ordered GaTe<sub>0.5</sub>Se<sub>0.5</sub> [R3m, no. 160], 2D sheet, 1-layer by DFT-LDA (remark: doubtful: it includes the strain energy of another functional's geometry) -> heat of formation -0.38 eV per atom
ZrO2, (010) film, about 8 Å thick, with Sn for the outermost Zr by revPBE -> conduction band minimum below the vacuum level 3.99 eV
beta-quartz-type beryllium difluoride, Ga substituting for Be (Ga<sub>Be</sub>), 1/9 substitution by GGA-PBE -> net μ<sub>spin</sub> per cell 1 Bohr magnetons, maximum atom-resolved spin moment 0.329 Bohr magnetons
ordered In<sub>0.5</sub>Ga<sub>0.5</sub>Se [Cm, no. 8], 2D sheet, 1-layer by DFT-LDA -> directionally averaged hole effective mass (harmonic mean) 3.625 m_0
Cu<sub>2</sub>AgNi [P4mm, no. 99] by EAM (force field) (remark: doubtful: it relaxed to a cell whose proportions differ from the given one's by over 8%) -> minimum optical phonon frequency ω<sub>min</sub> at the Γ point (imaginary modes negative) 91.16 1/cm
vanadium metal [Im-3m, no. 229], neutral vanadium vacancy (v<sub>V</sub>), pure-element reservoirs, 32-atom supercell by PET-MAD-S 1.6 (machine-learned potential) -> defect formation enthalpy ΔH<sub>f</sub> 2.62 eV; vs experiment: V (Im-3m): vacancy formation energy 2.1 eV (monovacancy formation enthalpy, positron annihilation)
W<sub>2</sub>NbS<sub>5</sub>Se [Cm, no. 8] by PBE+D3(BJ) -> electronic DOS in a window of about ±0.2 eV centered on the Fermi energy 0.341 states/eV per atom
D022 niobium trialuminide, (100)-oriented surface, 3.8-Å-thick slab by GGA-PBEsol -> electronic DOS in a window of about ±0.2 eV centered on the Fermi energy 0.978 states/eV per atom
ordered In<sub>0.2</sub>Ga<sub>0.4</sub>Al<sub>0.4</sub>Sb [R3m, no. 160], (11-20)-oriented surface, 4.5-Å-thick slab by r2SCAN meta-GGA -> conduction band minimum below the vacuum level 3.77 eV
GaAlNP [P3m1, no. 156] by GGA-PBE (remark: doubtful: it includes the strain energy of another functional's geometry) -> mixing enthalpy with respect to P3m1 Al<sub>2</sub>NP and P3m1 Ga<sub>2</sub>NP 51.24 meV atom⁻¹
SnHfO<sub>4</sub> [Pmma, no. 51], N substituting for O (N<sub>O</sub>) (next to 1 Hf and 1 Sn), 12.5% N-doped by DFT-LDA -> net μ<sub>spin</sub> per cell 1 Bohr magnetons, maximum atom-resolved spin moment 0.305 Bohr magnetons
Pb<sub>3</sub>S<sub>2</sub>Se [P-3m1, no. 164], Te substituting for Se (Te<sub>Se</sub>), 1/4 substitution by DFT-LDA -> lattice constant a 4.192 Å, average nearest-neighbor distance at the 6-coordinate dopant site 3.105 Å, volumetric strain based on volume per atom 1.257 %
tungsten silicide, (110) surface slab, approximately 9 Å thick, with Mo on the outermost W sites by GGA-PBE -> electronic DOS in a window of about ±0.2 eV centered on the Fermi energy 0.469 states/eV per atom
ordered CuIn<sub>0.25</sub>Ga<sub>0.75</sub>O<sub>2</sub> [P2/m, no. 10], neutral Cu-site vacancy (V<sub>Cu</sub>) (site 1 of 2), pure-element reservoirs, 32-atom supercell by r2SCAN meta-GGA -> defect formation enthalpy ΔH<sub>f</sub> 1.21 eV
MgZnO2 [P4/mmm] by r2SCAN meta-GGA -> calculated energy gap 2.30 eV; vs experiment: Mg0.5Zn0.5O (alloy): band gap 4.5 eV (film)
Al<sub>2</sub>Nb<sub>3</sub>Ti<sub>3</sub>C<sub>4</sub> [P3m1, no. 156] by WC -> electronic DOS in a window of about ±0.4 eV centered on the Fermi energy 0.349 states/eV per atom
chalcopyrite copper indium selenide by GGA-PBE -> calculated highest occupied to lowest unoccupied eigenvalue gap 0.000 eV
Hg<sub>2</sub>PbSeTe<sub>2</sub> [Cm, no. 8] by LAK (remark: doubtful: it includes the strain energy of another functional's geometry) -> heat of formation -0.16 eV per atom
Mo<sub>2</sub>NbCN<sub>2</sub> [P3m1, no. 156], (11-20)-oriented surface, 4.4-Å-thick slab by r2SCAN meta-GGA -> calculated energy gap 0.00 eV
cobalt monogermanide [Pm-3m, no. 221] by AM05 -> total magnetic moment per atom 0.32 μB per atom
Ca2SeS [P4/mmm] by GGA-PBEsol -> atomic volume 23.8 Å³ per atom
wurtzite aluminium arsenide [P6<sub>3</sub>mc, no. 186], (11-20)-oriented surface, 16.0-Å-thick slab by r2SCAN meta-GGA -> ionisation energy 5.62 eV; vs experiment: AlAs (F-43m): ionisation energy 6 eV
C14 YOs2 [P63/mmc] by WC -> electronic DOS in a window of about ±0.4 eV centered on the Fermi energy 0.928 states/eV per atom
rocksalt cadmium(II) sulfide [Fm-3m, no. 225], (110)-oriented surface, 17.2-Å-thick slab by HSE06 hybrid DFT -> conduction band minimum below the vacuum level 4.71 eV; vs experiment: CdS (P63mc): electron affinity 4.5 eV (approximate value)
bct elemental tin [I4/mmm, no. 139] by revPBE -> atomic volume 29.2 Å³ per atom; vs experiment: volume 29.51 Å³/atom (diffraction)
antimony(III) selenide [Pnma, no. 62], 2D sheet, 2L by PBE+D3(BJ) -> ionisation energy 4.96 eV; vs experiment: Sb2Se3 (orthorhombic, Pbnm setting, Pnma): ionisation energy 5.13 eV ((100) face, XPS valence band edge and secondary electron cut-off)
HfTiS2Se2, sheet by r2SCAN meta-GGA (remark: doubtful) -> electronic DOS in a window of about ±0.4 eV centered on the Fermi energy 0.094 states/eV per atom
ThPTe [P4/nmm, no. 129] by GGA-PBEsol -> bulk elastic modulus 86 GPa
Ni<sub>2</sub>MnScP<sub>2</sub> [Pmc2<sub>1</sub>, no. 26], (010)-oriented surface, 13.7-Å-thick slab by GGA-PBE -> calculated energy gap 0.00 eV
MoSi<sub>4</sub>C<sub>5</sub> [P3m1, no. 156], neutral antisite Mo on the Si sublattice (Mo<sub>Si</sub>) (site 2 of 4), periodic cell with 40 atoms by GGA-PBEsol -> electronic DOS in a window of about ±0.4 eV centered on the Fermi energy 0.290 states/eV per atom
hcp copper [P6<sub>3</sub>/mmc, no. 194], (10-10)-oriented surface, 6.6-Å-thick slab by EAM (force field) -> specific surface energy 1.25 J/m²; vs experiment: Cu (Fm-3m): mean surface energy 1.725 J/m² (crystal-vapor)
Ga<sub>6</sub>In<sub>6</sub>As<sub>2</sub>PSb<sub>9</sub> [P1, no. 1] by r2SCAN meta-GGA -> mixing enthalpy with respect to Cm In<sub>2</sub>Ga<sub>2</sub>AsSb<sub>3</sub> and Cm In<sub>2</sub>Ga<sub>2</sub>PSb<sub>3</sub> 0.227 meV atom⁻¹